DFT results

* BiMgLi₇ in P3m1: r2SCAN+rVV10 density 2.69 g/cm³, energy above competing phases 15 meV/atom, cohesive energy 2.02 eV/atom, states at Fermi level 0.17 per eV per atom
* Al₃C (101̄4) in R3̄m: r2SCAN+rVV10 surface energy 1.30 J/m²
* BaPdZn in P63/mmc: PBEsol density 6.71 g/cm³, energy above competing phases 8 meV/atom, states at Fermi level 0.48 per eV per atom
* W₂CuBiO₈ in P2/c: HSEsol calculated band gap 2.21 eV [lab value: W2CuBiO8 (P1): band gap 1.97 eV (powder, band-edge photoluminescence)]
* ZnVTiC in P6₃mc: r2SCAN density 5.76 g/cm³, energy above competing phases 66 meV/atom, cohesive energy 5.12 eV/atom, states at Fermi level 0.71 per eV per atom
* Ni₃Co₅B₄ in Amm2: r2SCAN bulk modulus 271 GPa
* hexagonal Al₄SiC₄: r2SCAN density 3.03 g/cm³, energy above competing phases 149 meV/atom, cohesive energy 5.59 eV/atom [lab value: density 3.03 g/cm³ (hexagonal)]
* CuLiNaP in Pmn2₁, neutral vacancy on the Cu sublattice (VCu): r2SCAN change of the net moment by a vacancy 1 μB
* Al₄Mg₃As₆S₈Cl₂ in P3̄m1: r2SCAN+rVV10 volume 22.3 Å³ per atom
* MgTa2O6 in P42/mnm, (100) surface: PET-MAD, on structures that it relaxed and DFT didn't (remark: on (100), with the saddle 1.20 eV below the gas) barrier to splitting gaseous H2O by a learned potential, which relaxed the structures 0.00 eV
* TiPb₁₅O₁₇ in Pmm2: r2SCAN+rVV10 density 9.25 g/cm³, energy above competing phases 5 meV/atom, cohesive energy 4.49 eV/atom
* Al₂Os₃Ru₃MgSi₇ in P1̄, element: Al: r2SCAN, with a core hole mean Al 2p3/2 binding energy with a core hole 73.03 eV, range of the Al 2p3/2 binding energies over the sites 0.45 eV
* Cr₃GaMn₂S₈ in R3̄m: r2SCAN largest atomic moment 4.12 μB, magnetisation 0.00 T, lead of parallel spins over the best other order -13 meV per magnetic atom
* Pd₆AsS in P2₁/c: HSE06 volume 15.6 Å³ per atom
* Th₂CSe in R3̄m: r2SCAN+rVV10 formation energy -1.28 eV per atom
* BaVO₅SeF in Pbca: r2SCAN volume 15.5 Å³ per atom [lab value: volume 15.45 Å³/atom (293 K, diffraction)]